Simulation summary

1. ScTiRuO6 (space group P312), transition: Néel: HSE06 fit to orders Curie-Weiss temperature by the fit to orders in HSE06 -84 K
2. Ba2ReO3N (space group Cmcm): r2SCAN (remark: the magnetic order is undecided) largest atomic moment 0.21 μB, magnetisation 0.06 T, size of the spin polarisation at Fermi level 85 %, lead of parallel spins over the best other order 0.0 meV per magnetic atom
3. Fe3Co4 (space group I4/mmm): r2SCAN shear modulus 123 GPa, Young's modulus 306 GPa
4. Ba2CaRuSb3 (space group P1): r2SCAN formation energy -0.95 eV/atom
5. K2Cu4Co2S5 (space group I4/mmm): PBEsol volume 16.6 Å³/atom
6. LaMoN3 (space group C2/c), (1 1 0) surface plane: r2SCAN ionization potential 4.94 eV
7. marcasite FeTe2 (space group Pnnm), (110) surface, no spin: r2SCAN surface energy 1.02 J/m2
8. Cu4TaO4 (space group P1): r2SCAN density 7.15 g/cm³, energy above competing phases 50 meV/atom, cohesive energy 5.29 eV/atom, states at Fermi level 0.03 per eV per atom
9. Fe2W2O9 (space group Cmc2_1): r2SCAN+U density 5.56 g/cm³, energy above competing phases 75 meV/atom
10. RbF (space group I41/amd): r2SCAN+rVV10 volume 21.5 Å³/atom [measured: RbF (Fm-3m): volume = 22.43 Å³/atom (diffraction)]
11. ZrTa2O6 (space group P4_2/mnm): HSE06 Young's modulus in HSE06 267 GPa, shear modulus in HSE06 101 GPa, bulk modulus 251 GPa
12. beta-SrBr2 (space group Fm-3m): SCAN magnetic moment 0.00 μB/atom